First-principles data

PBE predicts that tetragonal Ru$_{4}$NbTa$_{3}$ (I4/mmm, tetragonal) (under uniaxial strain of +1.2% in the [001] direction) has a lattice constant a of 4.315 Å, a lattice constant c of 13.85 Å, a density of 13.40 g/cm³, a mean distance to the nearest neighbour of 2.731 Å, a shortest distance from Ru to its first shell of neighbours of 2.696 Å and a longest distance from Ru to its first shell of neighbours of 3.240 Å.
MACE-MPA-0 (machine-learned potential) predicts that orthorhombic TiZrGe$_{2}$S$_{8}$ (Immm, orthorhombic) has a lowest optical phonon at the zone centre (negative if imaginary) of -39.51 cm⁻¹.
PET-OMat-S (machine-learned potential) gives wurtzite InP (P6$_{3}$mc, hexagonal) (under uniaxial strain of +3.6% in the [0001] direction) an energy relative to the unstrained cell of 11.31 meV/atom and a uniaxial stress, positive in tension of 3.735 GPa.
PBE predicts that Ho3Mn2Te3Se4 (P63) has a lattice constant a of 10.35 Å and a lattice constant c of 6.729 Å.
BLYP predicts that monoclinic GeSiN$_{2}$O (Cc, monoclinic) (under uniaxial strain of +1% in the [010] direction) has an energy relative to the unstrained cell of 0.710 meV/atom and a uniaxial stress, positive in tension of 1.626 GPa.
LDA predicts that corundum-type Ti2O3 (R-3c) (+0.5% biaxial strain in the (10-10) plane) (remark: doubtful) has a density of states within about 0.2 eV of the Fermi level of 0.405 states/eV per atom.
PBEsol gives α-Ta$_{5}$Si$_{3}$ (I4/mcm, tetragonal) (ε$_{biax}$ = -1.6% in the (001) plane) a density of states within about 0.4 eV of the Fermi level of 0.375 states/eV per atom, an energy relative to the unstrained cell of 11.27 meV/atom and a mean in-plane stress, positive in tension of -7.315 GPa.
HSE06 predicts that a free-standing 2D crystal of Bi$_{2}$SnTe$_{4}$ has an electron affinity of 4.34 eV.
r2SCAN+D3(BJ) gives SnSSe (P3m1) (+2.4% biaxial strain in the (0001) plane) a volume of 25.2 Å³/atom.
HSE06 predicts that cubic PbCsBr$_{3}$ (Pm$\bar{3}$m, cubic) (ε$_{biax}$ = -1% in the (111) plane) has a computed band gap of 2.28 eV.
PBE gives ScGaN2 (Imma) (remark: doubtful: so small a gap may close between the k-points) a computed band gap of 0.03 eV.
PBE predicts that SrAu5 (P6/mmm) has a lowest optical phonon at the zone centre (negative if imaginary) of 39.50 cm⁻¹.
PBE predicts that C15 Zn$_{2}$Mg (relaxed from Fd-3m) (remark: doubtful: it includes the strain energy of another functional's geometry) has a formation energy of -0.13 eV/atom. Measurements on Zn2Mg (Zn2Mg type (C14), P63/mmc) find a formation enthalpy of -32.7 kJ/mol, or -0.113 eV/atom (298 K).
HSE06 predicts that tetragonal PdK$_{2}$Cl$_{4}$ (P4/mmm, tetragonal) has a computed smallest direct gap of 2.855 eV. Experiment gives PdK2Cl4 (P4/mmm) an optical gap of 1.83 eV (single crystal, 8 K, optical absorption).
Tersoff (force field) gives tetragonal GeSi$_{7}$ (P$\bar{4}$m2, tetragonal) (ε$_{biax}$ = -1% in the (001) plane) an energy relative to the unstrained cell of 1.819 meV/atom and a mean in-plane stress, positive in tension of -1.444 GPa.
PET-MAD-S 1.6 (machine-learned potential) gives orthorhombic TiHf$_{3}$C$_{4}$ (Cmmm, orthorhombic) a volume of 12.0 Å³/atom.
PBE gives bcc W a volume of 16.0 Å³/atom. When it is measured, the volume is 15.85 Å³/atom (diffraction).
PBE gives rhombohedral Sc$_{2}$GaLaO$_{6}$ (R3, rhombohedral) a bulk modulus of 148 GPa.
PET-OMat-S (machine-learned potential) gives Co6Pd (P-3m1) a lowest optical phonon at the zone centre (negative if imaginary) of 31.88 cm⁻¹.
PBE gives tetragonal GaAlP$_{2}$ (P$\bar{4}$m2, tetragonal) a volume of 20.9 Å³/atom.
PBE+U predicts that monoclinic MnFe$_{4}$O$_{8}$ (C2/m, monoclinic) has a largest spin moment on one atom of 4.540 μB.
B3LYP predicts that monoclinic Al$_{3}$Ga$_{2}$InSb$_{6}$ (Cm, monoclinic) has a computed smallest direct gap of 1.400 eV.
PET-OMAD-S (machine-learned potential) predicts that trigonal ReMo (P3m1, trigonal) (16 GPa) has a volume of 14.3 Å³/atom.
PBE predicts that RbLaOSe (Pmm2) has a shear modulus (Hill average) of 11.61 GPa, a Young's modulus (Hill average) of 30.81 GPa, a Poisson's ratio (Hill average) of 0.327, a longitudinal speed of sound in a polycrystal of 3.319 km/s and a transverse speed of sound in a polycrystal of 1.683 km/s.
PBEsol gives tetragonal Al$_{2}$MnReSi$_{2}$ (P$\bar{4}$m2, tetragonal) (remark: not the ground state) a net magnetic moment of 0.42 μB/atom.
PBE predicts that orthorhombic Co$_{2}$Mo$_{2}$TiSi$_{3}$ (Cmcm, orthorhombic) has a longest distance from Mo to its first shell of neighbours of 3.161 Å.
PBEsol predicts that orthorhombic Al$_{3}$MgB$_{8}$ (Fmmm, orthorhombic) has a density of 3.087 g/cm³, a mean distance to the nearest neighbour of 1.950 Å, a lattice constant a of 6.554 Å, a lattice constant b of 10.44 Å and a lattice constant c of 12.07 Å.
PBE gives cubic ZrBaO$_{3}$ (Pm$\bar{3}$m, cubic) a shear modulus (Hill average) of 91.85 GPa, a Young's modulus (Hill average) of 228.8 GPa, an elastic constant C11 of 291.0 GPa, an elastic constant C12 of 78.96 GPa and an elastic constant C44 of 83.45 GPa. When it is measured, the shear modulus is 103 GPa (cubic perovskite) and the Young's modulus is 243 GPa.
MACE-MPA-0 (machine-learned potential) predicts that orthorhombic Zn$_{3}$CdTe$_{4}$ (Amm2, orthorhombic) has a volume of 31.5 Å³/atom.
PET-OMAD-S (machine-learned potential) gives CaCu5-type Cu$_{5}$Sr (ε$_{biax}$ = -2% in the (0001) plane) (remark: without LO-TO splitting) a highest zone-center phonon frequency of 241 cm-1.
r²SCAN gives tetragonal Sn$_{2}$Hf$_{4}$SiGeO$_{16}$ (P$\bar{4}$m2, tetragonal) a lattice constant a of 6.689 Å, a lattice constant c of 6.460 Å, a density of 7.516 g/cm³ and a mean distance to the nearest neighbour of 1.857 Å.
bond-order (force field) gives rhombohedral Cd$_{2}$SeTe (R3m, rhombohedral) (ε$_{biax}$ = -2% in the (0001) plane) an energy relative to the unstrained cell of 5.237 meV/atom and a mean in-plane stress, positive in tension of -1.470 GPa.